{"formula": "Cs2AuBi", "sg": "Cmcm", "xc": "PET-OMat-S (machine-learned potential)", "mean atomic volume [Å³/atom]": 46}
{"formula": "rhombohedral B6Bi", "sg": "R-3m", "xc": "optB88-vdW", "mean atomic volume [Å³/atom]": 11}
{"formula": "trigonal La6TiNbBi10", "sg": "P-31m", "xc": "r2SCAN meta-GGA", "mean atomic volume [Å³/atom]": 30}
{"formula": "orthorhombic AgAu5Cu", "sg": "Imm2", "xc": "DFT (PBEsol)", "mean atomic volume [Å³/atom]": 16}
{"formula": "Mg3Hg2SeTe4", "sg": "R3m", "xc": "HSE06 hybrid DFT", "mean atomic volume [Å³/atom]": 33}
{"formula": "MoBr4", "sg": "C2/m", "xc": "rVV10", "mean atomic volume [Å³/atom]": 28}
{"formula": "SiS2", "sg": "I4/mcm", "xc": "r2SCAN+D3(BJ)", "mean atomic volume [Å³/atom]": 26, "experiment": "SiS2 (I-42d): volume = 21.34 Å³/atom (diffraction)"}
{"formula": "CaC2N2S2", "sg": "C2/c", "xc": "HSE06 hybrid DFT", "mean atomic volume [Å³/atom]": 18, "experiment": "volume = 17.37 Å³/atom (diffraction)"}
{"formula": "Ta2GaC MAX phase", "sg": "P63/mmc", "case": "+1% biaxial strain in the (0001) plane", "xc": "BLYP", "mean atomic volume [Å³/atom]": 15}
{"formula": "monoclinic Sr3V2O8", "sg": "C2", "xc": "DFT (PBEsol)", "mean atomic volume [Å³/atom]": 14, "experiment": "Sr3V2O8 (R-3m): volume = 14.10 Å³/atom (diffraction)"}
{"formula": "tetragonal Mn2PtPdNi2", "sg": "P4/mmm", "case": "P = 2 GPa", "xc": "r2SCAN meta-GGA", "mean atomic volume [Å³/atom]": 13}
{"formula": "Sc4CoRu3C8", "sg": "I-42m", "case": "at 1.5 GPa", "xc": "HSE06 hybrid DFT", "mean atomic volume [Å³/atom]": 11}
{"formula": "monoclinic InAl4BAs6", "sg": "Cm", "xc": "DFT (PBEsol)", "mean atomic volume [Å³/atom]": 22}
{"formula": "hexagonal Pd4Co5Ni", "sg": "P-6m2", "xc": "MACE-MPA-0 (machine-learned potential)", "mean atomic volume [Å³/atom]": 13}
{"formula": "rhombohedral Cu3AsSe3", "sg": "R3c", "xc": "SevenNet-l3i5 (machine-learned potential)", "mean atomic volume [Å³/atom]": 20}
{"formula": "Sc3Cu", "sg": "Cmcm", "xc": "r2SCAN meta-GGA", "mean atomic volume [Å³/atom]": 21}
{"formula": "cubic HfPdCuIn", "sg": "F-43m", "xc": "PET-OMat-S (machine-learned potential)", "mean atomic volume [Å³/atom]": 17}
{"formula": "cubic LiAg2F4", "sg": "Fd-3m", "xc": "DFT (PBEsol)", "mean atomic volume [Å³/atom]": 14}
{"formula": "trigonal BaFeS2O8", "sg": "P-3m1", "xc": "DFT (PBEsol)", "mean atomic volume [Å³/atom]": 14}
{"formula": "Pb4H6Cl10Si4", "sg": "P-1", "case": "at 3 GPa", "xc": "r2SCAN+D3(BJ)", "mean atomic volume [Å³/atom]": 21}
{"formula": "SiO2", "sg": "P21/c", "case": "-2% biaxial strain in the (001) plane", "xc": "r2SCAN meta-GGA", "remark": "doubtful", "mean atomic volume [Å³/atom]": 15, "experiment": "unstrained SiO2 (P3221): volume = 12.56 Å³/atom (diffraction)"}
{"formula": "monoclinic Li2MnZrSe4", "sg": "P2/m", "case": "(001)-layered antiferromagnetic order", "xc": "DFT (PBEsol)", "mean atomic volume [Å³/atom]": 20}
{"formula": "tetragonal Nb3W4Mo", "sg": "I4/mmm", "case": "P = 5 GPa", "xc": "DFT (PBEsol)", "mean atomic volume [Å³/atom]": 16}
{"formula": "tetragonal LaPtPdIn2", "sg": "P4/nmm", "xc": "DFT (PBEsol)", "mean atomic volume [Å³/atom]": 22}
{"formula": "trigonal Ti3S2Te4", "sg": "P3m1", "xc": "r2SCAN+D3(BJ)", "mean atomic volume [Å³/atom]": 25}
{"formula": "Cs2K2HgSb2", "sg": "R-3m", "xc": "DFT-LDA", "mean atomic volume [Å³/atom]": 44}
{"formula": "rhombohedral BaNiS2O8", "sg": "R-3", "xc": "LAK", "mean atomic volume [Å³/atom]": 13}
{"formula": "tetragonal Mg4Pd3In", "sg": "P4/mmm", "xc": "PET-MAD-S 1.6 (machine-learned potential)", "mean atomic volume [Å³/atom]": 17}
{"formula": "tetragonal Hf2ZrSnO8", "sg": "P-42m", "xc": "AM05", "mean atomic volume [Å³/atom]": 11}
{"formula": "Cr3Si-type Mo3Si", "case": "(001)-plane biaxial strain: +3%", "xc": "revTPSS", "mean atomic volume [Å³/atom]": 15, "experiment": "unstrained Mo3Si (Pm-3n): volume = 14.64 Å³/atom (diffraction)"}
{"formula": "orthorhombic AlGaSSe2", "sg": "Pmm2", "xc": "HSE06 hybrid DFT", "mean atomic volume [Å³/atom]": 28}
{"formula": "orthorhombic Hf4Fe3Pt", "sg": "Pmmm", "xc": "DFT (PBEsol)", "mean atomic volume [Å³/atom]": 16}